Crystal  Symmetry  Case  Theory  Volume [Å^3/atom]  observed
sphalerite ZnSe  -  pressurized to 2 GPa  PET-OMAD-S (machine-learned potential)  21.7  ZnSe (F-43m) at ambient pressure: volume 22.55 Å³/atom (diffraction)
tetragonal Ti2TaWN2  P4mm, tetragonal  -  PBE  12.5  -